DFT results

Compound  Symmetry  Theory  Result  expt.
MoAs2O7  No. 14  HSE06  calculated least direct gap 4.04 eV  -
Nb3InO9  No. 9  HSE06  calculated least direct gap 3.73 eV; calculated band gap with spin-orbit coupling 3.73 eV  -
Ti2CaBaO6  No. 38  HSE06  calculated least direct gap 4.43 eV; calculated band gap with spin-orbit coupling 3.67 eV  -
GaSiS3  No. 162  r2SCAN+rVV10  calculated least direct gap 2.06 eV  -
magnesium metaborate (MgB2O4)  No. 60  HSE06  calculated least direct gap 7.34 eV; density 2.63 g/cm³; energy above competing phases 77 meV/atom  -
KAuI3  P21/c  HSE06  calculated least direct gap 0.87 eV; calculated band gap with spin-orbit coupling 0.69 eV  -
Al4NiZnO8  No. 216  r2SCAN  calculated least direct gap 1.75 eV  -
Tl2SiS3  No. 2  HSE06  calculated least direct gap 2.77 eV; calculated band gap with spin-orbit coupling 2.52 eV  band gap 2.6 eV
Y2MoO6  P212121  HSE06  calculated least direct gap 3.94 eV  -
BeCAs2  No. 122  r2SCANh  calculated least direct gap 1.98 eV; density 4.98 g/cm³  -
Ag2InGaTe4  I-4  r2SCANh  calculated least direct gap 1.19 eV; calculated band gap with spin-orbit coupling 0.99 eV; density 5.87 g/cm³; energy above competing phases 2 meV/atom  AgGa0.5In0.5Te2 (alloy, I-42d): band gap 1.16 eV (film, 295 K, optical absorption edge), band gap 1.14 eV (film, optical absorption)
Ba2O2F2  No. 12  HSE06  calculated least direct gap 5.06 eV; calculated band gap with spin-orbit coupling 5.05 eV  -
Sr2LaTa3O11  Imm2  HSE06  calculated least direct gap 4.40 eV; calculated band gap with spin-orbit coupling 4.23 eV  -
cubic BaZrO3  Pm-3m  HSE06  calculated least direct gap 4.98 eV; calculated band gap with spin-orbit coupling 4.69 eV; density 6.23 g/cm³; energy above competing phases -48 meV/atom  smallest direct gap 4.86 eV (cubic perovskite, UV-visible transmittance), band gap 4.8 eV (cubic perovskite, powder, UV-visible spectroscopy), density 6.26 g/cm³ (cubic, theoretical density)
WAl2O6  No. 136  r2SCAN+U  calculated least direct gap 2.35 eV  -
lanthanum cobaltite (LaCoO3)  No. 62  HSE06  calculated least direct gap 2.66 eV  LaCoO3 (R-3c): band gap 0.3 eV
Be2Si2AsP3  No. 5  HSE06  calculated least direct gap 1.76 eV; calculated band gap with spin-orbit coupling 1.61 eV; density 2.94 g/cm³; energy above competing phases 5 meV/atom  -
Li4TeO5  No. 2  HSE06  calculated least direct gap 5.08 eV  -
Bi4Ba3  No. 43  r2SCAN+rVV10  calculated least direct gap 0.44 eV  -
MgCN2  R-3m  HSE06  calculated least direct gap 5.92 eV  -
PdSe  P42/m  HSE06  calculated least direct gap 0.68 eV; calculated band gap with spin-orbit coupling 0.27 eV  band gap 0.2 eV (thermal gap)
ScSbS3  No. 160  HSE06  calculated least direct gap 1.70 eV  -
AlInTe3  No. 9  HSE06  calculated least direct gap 1.81 eV; calculated band gap with spin-orbit coupling 1.42 eV  -
LiBa3Ir2O9  P63/mmc  r2SCAN  calculated least direct gap 0.21 eV  -
cubic BTO  -  HSE06  calculated least direct gap 3.31 eV; calculated band gap with spin-orbit coupling 3.23 eV  band gap 3.41 eV (thermal gap from high-temperature equilibrium conductivity (above 600 C), conductivity minimum vs PO2)
alpha-zirconium tungstate  -  HSE06  calculated least direct gap 5.33 eV; calculated band gap with spin-orbit coupling 5.23 eV; density 5.01 g/cm³; energy above competing phases 10 meV/atom  band gap 4.0 eV, band gap 4.0 eV (powder), density 5.0345 g/cm³ (cubic, ordered, 0.3 K)
grumiplucite (HgBi2S4)  No. 12  HSE06  calculated least direct gap 1.70 eV  band gap 1.41 eV (powder, diffuse reflectance)
AlGeSe  No. 166  HSE06  calculated least direct gap 1.45 eV; calculated band gap with spin-orbit coupling 1.27 eV  -
Ca2CdP2  Cmc21  HSE06  calculated least direct gap 2.03 eV; calculated band gap with spin-orbit coupling 2.02 eV; density 3.54 g/cm³; energy above competing phases -43 meV/atom  optical gap 1.98 eV (at an unstated temperature, by optical measurements)
AgZnGaSe3  I-42d  HSE06  calculated least direct gap 1.50 eV; calculated band gap with spin-orbit coupling 1.42 eV; density 5.44 g/cm³; energy above competing phases 15 meV/atom  -
orthorhombic-I hafnia  No. 61  r2SCAN  calculated least direct gap 5.00 eV  HfO2 (phase not stated): smallest direct gap 5.9 eV
double perovskite lanthanum magnesium titanate  -  HSE06  calculated least direct gap 5.01 eV; calculated band gap with spin-orbit coupling 4.99 eV; density 6.10 g/cm³; energy above competing phases -7 meV/atom  -